DFT results

[DFT (r2SCAN)] AlZn₂Y [Cmcm]: enthalpy of formation = -0.46 eV atom⁻¹
[PET-OMAD-S (machine-learned potential)] AgCuPd₄ [C2/m]: enthalpy of formation = -0.01 eV atom⁻¹
[DFT (r2SCAN)] FrK2Ag3Sb2 [R-3m]: unit-cell parameter a = 6.310 angstrom, c = 23.19 angstrom, mass density = 5.408 g/cc, mean nearest-neighbour (NN) spacing = 3.117 angstrom
[revM06] SrPO₃ [I4/mmm]: calculated smallest direct gap = 5.661 eV, median optical transition energy = 11.64 eV
[WC] Al₂Cu₄Ni [R3̄m]: DOS near E_F (about ±0.2 eV) = 0.369 states/eV per atom
[DFT (r2SCAN)] NbMo2CrN4 [P3m1], P3m1 order with 4% unlike pairs: mass density = 8.367 g/cc, mean nearest-neighbour (NN) spacing = 2.140 angstrom, unit-cell parameter a = 2.844 angstrom, c = 22.26 angstrom
[DFT (PBEsol)] Al₃InSbAs₃ [P1]: transverse elastic wave velocity in the polycrystal = 2.734 km/s, Debye temperature from elastic constants = 307.7 K
[DFT (r2SCAN)] Ba₂OTe [P4/nmm]: mean atomic volume = 32.3 Å³ per atom [observed: volume = 31.49 Å³/atom (200 K, diffraction)]